{"formula": "InVO4", "sg": "Cmcm", "case": "+2.25% shear strain between [010] and [001]", "xc": "r2SCAN", "remark": "without LO-TO splitting", "highest zone-center phonon frequency [cm⁻¹]": 943, "measured": "unstrained InVO4 (Cmcm): highest zone-centre phonon 918 cm⁻¹ (Raman)"}
{"formula": "LiRhF4", "sg": "Cmmm", "xc": "PBEsol", "remark": "without LO-TO splitting", "highest zone-center phonon frequency [cm⁻¹]": 561}
{"formula": "RbNaBr2", "sg": "R-3m", "xc": "r2SCAN", "remark": "without LO-TO splitting", "highest zone-center phonon frequency [cm⁻¹]": 154}
{"formula": "CsKHgF6", "sg": "P3m1", "xc": "r2SCAN", "remark": "without LO-TO splitting", "highest zone-center phonon frequency [cm⁻¹]": 455}
{"formula": "CaCu4Cd", "sg": "F-43m", "xc": "r2SCAN", "remark": "without LO-TO splitting", "highest zone-center phonon frequency [cm⁻¹]": 247}
{"formula": "zinc-blende MgSe", "case": "+3% biaxial strain in (001), no Poisson relaxation", "xc": "PBEsol", "remark": "without LO-TO splitting", "highest zone-center phonon frequency [cm⁻¹]": 247}
{"formula": "MgHfCuZn", "sg": "F-43m", "xc": "SevenNet-l3i5 (machine-learned potential)", "remark": "without LO-TO splitting", "highest zone-center phonon frequency [cm⁻¹]": 252}
{"formula": "BaPtWO6", "sg": "P312", "xc": "PBEsol", "remark": "without LO-TO splitting", "highest zone-center phonon frequency [cm⁻¹]": 743}
{"formula": "Zr2HgN", "sg": "Cmcm", "xc": "HSE06", "remark": "without LO-TO splitting", "highest zone-center phonon frequency [cm⁻¹]": 542}
{"formula": "NaIrTe2", "sg": "P63/mmc", "xc": "PBEsol", "remark": "without LO-TO splitting", "highest zone-center phonon frequency [cm⁻¹]": 186}
{"formula": "CaCu4As2", "sg": "R-3m", "case": "+4.5% shear deformation between [0001] and [1-100]", "xc": "PET-OMAD-S (machine-learned potential)", "remark": "without LO-TO splitting", "highest zone-center phonon frequency [cm⁻¹]": 230}
{"formula": "LiVOsPb", "sg": "F-43m", "xc": "PBEsol", "remark": "without LO-TO splitting", "highest zone-center phonon frequency [cm⁻¹]": 395}
{"formula": "CaZnGa2Al", "sg": "I-4m2", "case": "(001)-plane biaxial strain: +3%", "xc": "HSE06", "remark": "without LO-TO splitting", "highest zone-center phonon frequency [cm⁻¹]": 260}
{"formula": "In3GaAs4", "sg": "R3m", "xc": "PBEsol", "remark": "without LO-TO splitting", "highest zone-center phonon frequency [cm⁻¹]": 247}
{"formula": "1T-TaS2", "xc": "HSE06+D3(BJ)", "remark": "without LO-TO splitting", "highest zone-center phonon frequency [cm⁻¹]": 400, "measured": "TaS2 (2H, P63/mmc): highest zone-centre phonon 404 cm⁻¹ (single crystal, 300 K, Raman spectroscopy)"}
{"formula": "NaPbSb", "sg": "F-43m", "xc": "BEEF-vdW", "remark": "without LO-TO splitting", "highest zone-center phonon frequency [cm⁻¹]": 157}